First-principles data

## NbMnNi2 in I4/mmm
PBEsol results
volume per atom: 12.2 Å³/atom

## Ti2NbVSi4 in Pmmm, -4.5% biaxial strain in the (010) plane
PET-OMat-S (machine-learned potential) results
volume per atom: 13.9 Å³/atom

## wurtzite zinc telluride
r²SCAN results
volume per atom: 28.6 Å³/atom
experiment: volume 27.59 Å³/atom (diffraction)

## In3AlNP3 in Amm2
GAM results
volume per atom: 22.1 Å³/atom

## W4Ru2CoCu in Amm2, +1% uniaxial strain along [001]
PBEsol results
volume per atom: 14.0 Å³/atom

## Cd6S2SeTe3 in P3m1
SevenNet-l3i5 (machine-learned potential) results
volume per atom: 31.8 Å³/atom

## Y2ScMo9 in R-3m
r²SCAN results
volume per atom: 19.0 Å³/atom

## Al2OTe2 in Imm2
PBEsol results
volume per atom: 27.5 Å³/atom

## SbGa2Al4P7 in Imm2
PBEsol results
volume per atom: 21.5 Å³/atom

## ordered In0.8Al0.1Ga0.1P0.6Sb0.4 in C2
PBEsol results
volume per atom: 27.7 Å³/atom

## tungsten diselenide in R-3m
rev-vdW-DF2 results
volume per atom: 20.3 Å³/atom
experiment: WSe2 (P63/mmc): volume 20.15 Å³/atom (diffraction)

## URu3B2 in P6/mmm
r²SCAN results
volume per atom: 12.9 Å³/atom
experiment: volume 12.81 Å³/atom (diffraction)

## LaPtCuIn2 in P4/nmm
PET-OMat-S (machine-learned potential) results
volume per atom: 22.6 Å³/atom

## S in P3221, at 0.5 GPa
rev-vdW-DF2 results
volume per atom: 22.6 Å³/atom
experiment: S (Fddd) at ambient pressure: volume 25.32 Å³/atom (diffraction)

## Na2SnI4 in Cmmm
PET-OMat-S (machine-learned potential) results
volume per atom: 40.1 Å³/atom

## palladium monosilicide in P63/mmc, at 3 GPa
r²SCAN results
volume per atom: 15.4 Å³/atom
experiment: PdSi (Pnma) at ambient pressure: volume 14.65 Å³/atom (diffraction)

## C8H6S2 in P21/c
r2SCAN+D3(BJ) results
volume per atom: 11.4 Å³/atom
experiment: volume 11.00 Å³/atom (100 K, diffraction)

## Sr3TiGeO7 in I4mm
r2SCAN+rVV10 results
volume per atom: 12.4 Å³/atom

## cubic pyrochlore calcium pyrotantalate, -1% biaxial strain in the (001) plane
PBEsol results
volume per atom: 12.7 Å³/atom
experiment: unstrained Ca2Ta2O7 (Fd-3m): volume 12.67 Å³/atom (diffraction)

## Ca4AgSnN2 in Amm2
PBEsol results
volume per atom: 20.7 Å³/atom

## ordered Si0.5Ge0.5 in P3m1
PET-OMat-S (machine-learned potential) results
volume per atom: 21.9 Å³/atom

## Ta2W3Mo2 in R-3m, +1% biaxial strain in the (0001) plane
PBEsol results
volume per atom: 16.2 Å³/atom

## dimanganese nitride in Pnnm
MS0 results
volume per atom: 9.8 Å³/atom

## Cd3BeSSe3 in P3m1
WC results
volume per atom: 24.5 Å³/atom

## Sn5SSe3Te in I4mm, -2% uniaxial strain along [001]
r²SCAN results
volume per atom: 27.8 Å³/atom

## YbPt3B2 in P6/mmm
PET-OMat-S (machine-learned potential) results
volume per atom: 14.0 Å³/atom

## copper indium telluride in R3m
PET-MAD-S 1.6 (machine-learned potential) results
volume per atom: 30.1 Å³/atom
experiment: CuInTe2 (I-42d): volume 29.33 Å³/atom (diffraction)

## Ti2Ag in I4/mmm, +0.75% uniaxial strain along [100]
r²SCAN results
volume per atom: 17.1 Å³/atom

## Zr27O49 in P3m1
MACE-MPA-0 (machine-learned potential) results
volume per atom: 12.0 Å³/atom

## Sr2ScRuO6 in Fm-3m
PBEsol results
remark: not the ground state
volume per atom: 12.6 Å³/atom

## Cu2NCl in P-6m2
rev-vdW-DF2 results
volume per atom: 15.8 Å³/atom

## Mg2In4AlZnSn4 in I222, -0.5% biaxial strain in the (010) plane
PET-MAD-S 1.6 (machine-learned potential) results
volume per atom: 24.5 Å³/atom